NiWO4 (P2/c), -1.2% uniaxial strain along [100] by GGA-PBE => maximum local spin moment 1.552 μB, strain energy Es 0.821 meV atom⁻¹, applied uniaxial stress (σ > 0 for tension) -1.798 GPa [experimental value: NiWO4 (P2/c): ordered moment 2.25 μB (for Ni, by neutron diffraction, on a single crystal)]
CoZnTe2 (cobalt zinc telluride) (P-4m2), +3% biaxial strain parallel to (001), zero out-of-plane strain by B3LYP => maximum local spin moment 2.326 μB